First-principles data

formula & space group & case & experiment & theory & remark & result \\
\hline
Ga2P2SnO8 & P-3 & - & - & r2SCAN+rVV10 & - & hole mass (harmonic mean over directions) 1.821 m_e \\
CuMo & Pmma, no. 51 & - & - & DFT (LDA) & - & density of states within about 0.2 eV of the Fermi level 0.712 states/eV per atom; mean Fermi velocity 3.885 10⁵ m/s \\
ordered Cd0.75Hg0.25S & R3m, no. 160 & +3% biaxial (11-20) strain at constant perpendicular cell length & - & DFT (r2SCAN) & - & calculated smallest direct gap 0.686 eV \\
Ag2S3SeSiSr & P1, no. 1 & - & - & MACE-MPA-0+D3(BJ) (machine-learned potential) & without LO-TO splitting & highest zone-center phonon frequency 497 cm⁻¹ \\
AlCr & Pm-3m, no. 221 & - & - & HSEsol & - & largest spin moment on one atom 3.576 μB \\
ordered HgS0.25Te0.75 & R3m, no. 160 & - & - & r2SCAN+D4 & - & calculated band gap 0.00 eV \\
GeRh4TiZn2 & P4/mmm, no. 123 & - & - & DFT-PBEsol & - & density of states within about 0.2 eV of the Fermi level 0.301 states/eV per atom; shear modulus (Hill average) 75.98 GPa; Young's modulus (Hill average) 204.2 GPa; elastic constant C11 328.9 GPa; elastic constant C12 133.2 GPa; elastic constant C13 195.0 GPa \\
Hf2SnGeO8 & Cmmm & - & - & DFT-PBEsol & - & volume 11.6 Å³ per atom \\
AlF6K3 & R-3, no. 148 & - & - & evGW0@r2SCAN & - & calculated smallest direct gap 11.37 eV \\
Co3FeV2 & C2, no. 5 & +4.5% biaxial (001) strain at constant perpendicular cell length & - & DFT-PBEsol & - & mean distance to the nearest neighbour 2.472 Å; shortest distance from Co to its first shell of neighbours 2.450 Å; longest distance from Co to its first shell of neighbours 2.742 Å \\
AgCuTa & P4/nmm, no. 129 & - & - & PET-OMat-S (machine-learned potential) & without LO-TO splitting & highest zone-center phonon frequency 204 cm⁻¹ \\
Co6TiW & Fm-3m, no. 225 & - & - & DFT-PBEsol & - & formation energy -0.23 eV per atom \\
C3Hf2OSn2 & R-3m, no. 166 & under an applied pressure of 15 GPa & - & DFT-PBEsol & - & elastic constant C33 388.8 GPa; elastic constant C44 82.61 GPa; Poisson's ratio (Hill average) 0.291; longitudinal speed of sound in a polycrystal 6.059 km/s; transverse speed of sound in a polycrystal 3.290 km/s; elastic Debye temperature 475.7 K \\
BeTe & F-43m, no. 216 & +1.6% biaxial (111) strain at constant perpendicular cell length & unstrained BeTe (F-43m): band gap = 2.8 eV & DFT (LDA) & - & calculated band gap 1.87 eV \\
F5I & Cmc21, no. 36 & - & - & G0W0+BSE & - & binding energy of the lowest direct exciton 2.923 eV; energy of the lowest bright exciton 6.130 eV; refractive index at 589 nm with excitons 1.486 \\
Al5Mo & P6322, no. 182 & - & - & EAM (force field) & - & energy relative to the P321 structure 0.00 meV/atom \\
Co4FePd2Pt3 & Pmm2, no. 25 & under an applied pressure of 10 GPa & - & DFT-PBEsol & - & net magnetic moment 1.18 μB per atom \\
IrTa4 & I4/m, no. 87 & - & - & DFT-PBEsol & - & elastic constant C33 343.6 GPa; elastic constant C44 89.55 GPa; Poisson's ratio (Hill average) 0.337; longitudinal speed of sound in a polycrystal 4.478 km/s; transverse speed of sound in a polycrystal 2.222 km/s; elastic Debye temperature 289.8 K \\
P3Se4 & R-3m, no. 166 & - & - & hybrid DFT (HSE06) & - & density of states within about 0.2 eV of the Fermi level 0.417 states/eV per atom \\
Ce2Pt4ZnSn3 & P-4m2 & - & - & DFT-PBEsol & - & lattice constant a 4.413 Å; lattice constant c 10.74 Å; density 11.77 g/cm³; mean distance to the nearest neighbour 2.740 Å; shortest distance from Sn to its first shell of neighbours 2.552 Å; longest distance from Sn to its first shell of neighbours 2.631 Å \\
FO3ScSr2 & P4/nmm, no. 129 & - & FO3ScSr2 (K2MgF4-type layered perovskite, I4/mmm): band gap = 5.38 eV (powder, diffuse reflectance spectroscopy) & hybrid DFT (HSE06) & - & calculated band gap 5.22 eV \\
ordered WS0.5Se1.5 & P3m1, no. 156 & - & - & GFN1-xTB (tight binding) & - & calculated smallest direct gap 1.667 eV \\
rock-salt LaS & Fm-3m & on the lattice of ThS & unstrained LaS (NaCl type, Fm-3m): Debye temperature = 276 K (calorimetric, from specific heat at helium temperatures) & MACE-MPA-0 (machine-learned potential) & - & longitudinal speed of sound in a polycrystal 5.408 km/s; transverse speed of sound in a polycrystal 2.793 km/s; elastic Debye temperature 325.3 K \\
Be3CdHg3S7 & R3m, no. 160 & - & - & DFT (r2SCAN) & - & volume 20.6 Å³ per atom \\